DFT results

Task: estimate the MACE-MPA-0 (machine-learned potential) result for KFe2Hg9 in P6/mmm.
Answer: second-order elastic constant C44 11.14 GPa

Q: What does MACE-MPA-0 (machine-learned potential) give for LaRbSi2O6 in P4/mmm?
A: The second-order elastic constant C44 is 190.8 GPa.

Task: estimate the PET-OMat-S (machine-learned potential) result for zinc tin nitride (ZnSnN2) in P3m1.
Answer: second-order elastic constant C44 50.67 GPa, polycrystalline Poisson's ratio ν (Hill average) 0.284, speed of sound (longitudinal, polycrystalline) 5.752 km/s, polycrystalline transverse sound velocity 3.161 km/s and elastic Debye temperature θ_D 434.8 K

Task: estimate the MACE-MPA-0 (machine-learned potential) result for TaBaPO2 in P4/mmm.
Answer: second-order elastic constant C44 37.92 GPa, polycrystalline Poisson's ratio ν (Hill average) 0.280, speed of sound (longitudinal, polycrystalline) 5.277 km/s, polycrystalline transverse sound velocity 2.919 km/s and elastic Debye temperature θ_D 372.0 K

Q: What does optB88-vdW give for Ir3Ta in Pm-3m (lattice parameters set to FeIr3 values)?
A: The second-order elastic constant C44 is 322.3 GPa, the polycrystalline Poisson's ratio ν (Hill average) is 0.263, the speed of sound (longitudinal, polycrystalline) is 6.014 km/s, the polycrystalline transverse sound velocity is 3.411 km/s and the elastic Debye temperature θ_D is 467.6 K.

Task: estimate the EAM (force field) result for Al10MoW in P312.
Answer: second-order elastic constant C44 14.68 GPa

Q: What does CHGNet 0.3.0 (machine-learned potential) give for Ba2BiSbO6 in P4/mmm?
A: The second-order elastic constant C44 is 17.90 GPa, the polycrystalline Poisson's ratio ν (Hill average) is 0.373, the speed of sound (longitudinal, polycrystalline) is 4.998 km/s, the polycrystalline transverse sound velocity is 2.246 km/s and the elastic Debye temperature θ_D is 295.3 K.

Task: estimate the PET-OMat-S (machine-learned potential) result for AgNaCl2 in P4/mmm.
Answer: second-order elastic constant C44 10.46 GPa

Task: estimate the PET-OMAD-S+D3(BJ) (machine-learned potential) result for SnRb2GeBr6 in P4/mmm.
Answer: second-order elastic constant C44 5.99 GPa

Task: estimate the PET-OMat-S (machine-learned potential) result for Bi2Pd2ZrSr in R3m.
Answer: second-order elastic constant C44 25.47 GPa, polycrystalline Poisson's ratio ν (Hill average) 0.290, speed of sound (longitudinal, polycrystalline) 3.330 km/s, polycrystalline transverse sound velocity 1.811 km/s and elastic Debye temperature θ_D 202.2 K

Task: estimate the SevenNet-l3i5 (machine-learned potential) result for GaInAs2 in P3m1.
Answer: second-order elastic constant C44 22.64 GPa, polycrystalline Poisson's ratio ν (Hill average) 0.289, H_V (empirical estimate) 3.710 GPa, speed of sound (longitudinal, polycrystalline) 3.994 km/s, polycrystalline transverse sound velocity 2.178 km/s and elastic Debye temperature θ_D 241.7 K

Q: What does MACE-MPA-0+D3(BJ) (machine-learned potential) give for LaAsIn2O6 in P-3m1?
A: The second-order elastic constant C44 is 51.05 GPa, the polycrystalline Poisson's ratio ν (Hill average) is 0.344, the speed of sound (longitudinal, polycrystalline) is 5.352 km/s, the polycrystalline transverse sound velocity is 2.610 km/s and the elastic Debye temperature θ_D is 356.3 K.

Q: What does PET-OMat-S (machine-learned potential) give for LiInTe2 in I-42d (on the lattice of LiGaTe2)?
A: The second-order elastic constant C44 is 14.98 GPa, the polycrystalline Poisson's ratio ν (Hill average) is 0.371, the speed of sound (longitudinal, polycrystalline) is 3.111 km/s, the polycrystalline transverse sound velocity is 1.407 km/s and the elastic Debye temperature θ_D is 150.8 K.

Task: estimate the PET-MAD-S 1.6 (machine-learned potential) result for Pb3SSe2 in P-3m1.
Answer: second-order elastic constant C44 38.34 GPa, polycrystalline Poisson's ratio ν (Hill average) 0.295, speed of sound (longitudinal, polycrystalline) 3.234 km/s, polycrystalline transverse sound velocity 1.743 km/s and elastic Debye temperature θ_D 189.4 K

Task: estimate the PET-OMat-S (machine-learned potential) result for Sn2Cu3Mn3 in P4mm.
Answer: second-order elastic constant C44 55.63 GPa

Task: estimate the GGA-PBE result for molybdenum (Mo).
Answer: second-order elastic constant C44 99.57 GPa, polycrystalline Poisson's ratio ν (Hill average) 0.304, speed of sound (longitudinal, polycrystalline) 6.430 km/s, polycrystalline transverse sound velocity 3.411 km/s and elastic Debye temperature θ_D 452.4 K
Experiment gives it a C44 of 110 GPa (single crystal, 293 K, ultrasonic), a Poisson's ratio of 0.293 (bcc), a longitudinal speed of sound of 6.29 km/s (293 K), a transverse speed of sound of 3.505 km/s (293 K) and a Debye temperature of 460 K (calorimetric, natural isotopic composition).

Q: What does SevenNet-l3i5+D3(BJ) (machine-learned potential) give for In2AlN3 in P3m1?
A: The second-order elastic constant C44 is 46.97 GPa, the polycrystalline Poisson's ratio ν (Hill average) is 0.321, the H_V (empirical estimate) is 8.858 GPa, the speed of sound (longitudinal, polycrystalline) is 6.128 km/s, the polycrystalline transverse sound velocity is 3.147 km/s and the elastic Debye temperature θ_D is 435.9 K.

Q: What does PET-OMat-S (machine-learned potential) give for VSc5N6 in P-3m1?
A: The second-order elastic constant C44 is 155.2 GPa, the polycrystalline Poisson's ratio ν (Hill average) is 0.188, the speed of sound (longitudinal, polycrystalline) is 9.497 km/s, the polycrystalline transverse sound velocity is 5.886 km/s and the elastic Debye temperature θ_D is 868.9 K.

Task: estimate the SevenNet-l3i5 (machine-learned potential) result for VAlSi2S2 in P4mm.
Answer: second-order elastic constant C44 15.33 GPa, polycrystalline Poisson's ratio ν (Hill average) 0.317, speed of sound (longitudinal, polycrystalline) 6.088 km/s, polycrystalline transverse sound velocity 3.151 km/s and elastic Debye temperature θ_D 429.4 K

Q: What does PET-MAD-S 1.6 (machine-learned potential) give for AgLuS2 in R-3m?
A: The second-order elastic constant C44 is 4.52 GPa and the polycrystalline Poisson's ratio ν (Hill average) is 0.413.

Q: What does r²SCAN give for HgCo2Ti in Fm-3m (remark: doubtful: the run may have ended in a false, metastable or unconverged electronic or spin state)?
A: The second-order elastic constant C44 is 83.61 GPa.

Q: What does PET-OMAD-S (machine-learned potential) give for Al2NP in P3m1?
A: The second-order elastic constant C44 is 37.46 GPa.

Task: estimate the PET-OMat-S (machine-learned potential) result for Ti6BSnSi in P-6.
Answer: second-order elastic constant C44 95.00 GPa

Q: What does SevenNet-0 (machine-learned potential) give for Nb3RuO8 in R-3?
A: The second-order elastic constant C44 is 62.04 GPa, the polycrystalline Poisson's ratio ν (Hill average) is 0.367, the speed of sound (longitudinal, polycrystalline) is 6.933 km/s, the polycrystalline transverse sound velocity is 3.179 km/s and the elastic Debye temperature θ_D is 481.1 K.

Q: What does GGA-PBEsol give for AlGaNP in P3m1 (remark: doubtful)?
A: The second-order elastic constant C44 is 52.53 GPa, the polycrystalline Poisson's ratio ν (Hill average) is 0.292, the H_V (empirical estimate) is 8.602 GPa, the speed of sound (longitudinal, polycrystalline) is 7.044 km/s, the polycrystalline transverse sound velocity is 3.815 km/s and the elastic Debye temperature θ_D is 513.6 K.

Task: estimate the PET-MAD-S 1.6 (machine-learned potential) result for AlGaInP3 in P3m1.
Answer: second-order elastic constant C44 36.35 GPa, polycrystalline Poisson's ratio ν (Hill average) 0.265, H_V (empirical estimate) 6.187 GPa, speed of sound (longitudinal, polycrystalline) 5.794 km/s, polycrystalline transverse sound velocity 3.279 km/s and elastic Debye temperature θ_D 386.8 K

Q: What does SevenNet-l3i5 (machine-learned potential) give for HfPbO2S in P4/mmm (at 3 GPa)?
A: The second-order elastic constant C44 is 29.43 GPa.

Task: estimate the PET-OMAD-S (machine-learned potential) result for TiTa5C6 in P-3m1.
Answer: second-order elastic constant C44 207.6 GPa, polycrystalline Poisson's ratio ν (Hill average) 0.268, speed of sound (longitudinal, polycrystalline) 6.206 km/s, polycrystalline transverse sound velocity 3.494 km/s and elastic Debye temperature θ_D 523.9 K

Task: estimate the MACE-MPA-0 (machine-learned potential) result for zinc metasilicate (ZnSiO3) in R32.
Answer: second-order elastic constant C44 78.93 GPa

Task: estimate the SevenNet-l3i5+D3(BJ) (machine-learned potential) result for BiSbS3 in R3m.
Answer: second-order elastic constant C44 27.51 GPa

Task: estimate the MACE-MPA-0 (machine-learned potential) result for ScInO3 in R-3.
Answer: second-order elastic constant C44 42.64 GPa, polycrystalline Poisson's ratio ν (Hill average) 0.295, speed of sound (longitudinal, polycrystalline) 6.218 km/s, polycrystalline transverse sound velocity 3.355 km/s and elastic Debye temperature θ_D 468.1 K

Task: estimate the DFT-LDA result for cobalt (Co) in Fm-3m.
Answer: second-order elastic constant C44 180.2 GPa and maximum site-projected spin moment 1.544 Bohr magnetons
As measured, it has a C44 of 92 GPa (298 K). As measured, Co (cubic close-packed (fcc), nanocrystalline, Fm-3m) has an ordered moment of 1.8 μB (film, 21.6 nm, for Co, 300 K, SQUID magnetometry).